crystal, symmetry, case, method, remark, result, experimental value
Al2O3, R3m, -, PET-MAD-S 1.6+D3(BJ) (machine-learned potential), without LO-TO splitting, highest zone-center phonon frequency 875 cm⁻¹, "Al2O3 (corundum, R-3c): highest zone-centre phonon = 751 cm⁻¹ (ceramic, Raman backscattering)"
NbMoNi₄Al₂, P4/mmm, -, DFT (PBEsol), -, volume 12.7 Å³ per atom, -
Mo4SSe4Te3, P3m1, +3% biaxial strain in the (0001) plane, PBE+D3(BJ), -, calculated band gap 0.00 eV, -
Al₄B₂N₃P₃, P3m1, -, rev-vdW-DF2, -, calculated band gap 0.00 eV, -